DFT results

## InSb, (110)-oriented film, about 9 Å thick, with phosphorus in place of the outermost antimony
DFT (PBE) results
VBM depth below vacuum: 4.85 eV

## Sr₂F₃Cl(112̄0) slab (space group R3m), film 8.3 angstroms in thickness
PBE+D3(BJ) results
VBM depth below vacuum: 6.40 eV

## WMoS₃Se (space group Cm), free-standing 2D crystal, 1L
HSE06@PBE results
remark: doubtful
VBM depth below vacuum: 6.04 eV

## rhombohedral CrCl₃ (space group R3̄), free-standing 2D crystal, thickness of 2 layers
r2SCAN meta-GGA results
VBM depth below vacuum: 7.39 eV

## ZrGeO₄(1 0 0) slab (space group I4̄m2), film 5.8 angstroms in thickness
DFT (PBEsol) results
VBM depth below vacuum: 6.36 eV

## InGaAlP₃(112̄0) slab (space group P3m1), film 6.0 angstroms in thickness
RPBE+D3 results
VBM depth below vacuum: 5.43 eV

## LiInSe₂(0 1 0) slab (space group Pna2₁), film 8.6 angstroms in thickness
PBE0@PBE results
VBM depth below vacuum: 7.06 eV

## BN (space group P6̄m2), free-standing 2D crystal, thickness of 4 layers
rev-vdW-DF2 results
remark: doubtful
VBM depth below vacuum: 6.04 eV

## In2SeS (space group P-3m1), sheet, 3 layers
PBEsol+D3 results
remark: doubtful
VBM depth below vacuum: 5.65 eV

## diamond cubic Si(1 1 0) slab (space group Fd3̄m), hydrogen-terminated film, 15.4 Å thick
HSE06@PBE results
VBM depth below vacuum: 4.99 eV

## 3C-SiC(1 1 0) slab, hydrogen-terminated film, 4.6 Å thick
DFT (PBE) results
VBM depth below vacuum: 5.24 eV

## 3C-GaP(1 1 0) slab, film 15.6 angstroms in thickness
HSE06@PBE results
VBM depth below vacuum: 5.74 eV
lab value: ionisation energy = 6.01 eV ((110) face)

## ordered AlTe₀.₅Se₀.₅ (space group R3m), free-standing 2D crystal, thickness of 4 layers
DFT-LDA results
remark: doubtful
VBM depth below vacuum: 4.93 eV

## WSSe (space group P3̄m1), free-standing 2D crystal, 1L
PW91 results
remark: doubtful
VBM depth below vacuum: 5.00 eV

## Janus SnSSe (space group P3m1), free-standing 2D crystal, thickness of 4 layers
r²SCAN+D3(BJ) results
remark: doubtful
VBM depth below vacuum: 6.65 eV

## ordered Mg₀.₅Zn₀.₅Se(112̄0) slab (space group R3m), film 6.2 angstroms in thickness
DFT (PBE) results
VBM depth below vacuum: 5.85 eV

## HfSiO4 (space group I41/amd), (110) surface, 4.6 Å film
DFT-LDA results
VBM depth below vacuum: 8.12 eV

## Ge₃H, free-standing 2D crystal, H → F in the outermost H layer
HSE06 hybrid DFT results
VBM depth below vacuum: 7.58 eV

## NbNO (space group I41md), (100) surface, 3.9 Å film
SCAN results
VBM depth below vacuum: 7.08 eV

## HgS(101̄0) slab (space group P6₃mc), film 3.6 angstroms in thickness
DFT-LDA results
VBM depth below vacuum: 5.10 eV
lab value: HgS (phase not stated): ionisation energy = 5.9 eV (photoelectric threshold)

## HfO₂(1 0 0) slab (space group P4₂/nmc), film 10.8 angstroms in thickness
DFT (PBE) results
VBM depth below vacuum: 5.83 eV

## GeS, Te_S defect in a sheet, substituted fraction x = 1/16
DFT (PBEsol) results
VBM depth below vacuum: 4.47 eV

## ordered MoSe₀.₅Te₁.₅ (space group Pmn2₁), free-standing 2D crystal, 1L
vdW-DF-cx results
remark: doubtful
VBM depth below vacuum: 4.94 eV

## MgCdHg₃S₅(1 0 0) slab (space group Imm2), film 8.3 angstroms in thickness
PBE+D3 results
VBM depth below vacuum: 5.76 eV

## rock-salt NaH(0 0 1) slab, film 16.8 angstroms in thickness
DFT (PBEsol) results
VBM depth below vacuum: 4.15 eV

## SnSi3 (space group P2/m), (100) surface, 17.1 Å film, hydrogen-capped
DFT-LDA results
VBM depth below vacuum: 4.47 eV

## BiSb3Se2Te4, sheet
HSE06@PBE results
VBM depth below vacuum: 5.32 eV

## LaYO3 (space group P3m1), (11-20) surface, 7.6 Å film
HSE06@PBE results
VBM depth below vacuum: 5.35 eV

## cubic SrF₂(3 1 1) slab (space group Fm3̄m), film 10.6 angstroms in thickness
DFT (PBE) results
VBM depth below vacuum: 6.92 eV
lab value: SrF2 (Fm-3m): ionisation energy = 10.96 eV (printed as work function, counted from valence band top)

## zinc-blende CdS(1 1 0) slab, film 14.4 angstroms in thickness
DFT-LDA results
VBM depth below vacuum: 6.04 eV
lab value: CdS (phase not stated): ionisation energy = 6.7 eV (single crystal, (110) face, 1x1 surface)

## matlockite (PbFCl) (space group P4/nmm), (100) surface, 8.1 Å film
DFT-LDA results
VBM depth below vacuum: 6.95 eV

## ordered Cd₀.₅Hg₀.₅Te(112̄0) slab (space group R3m), film 9.2 angstroms in thickness
WC results
VBM depth below vacuum: 5.05 eV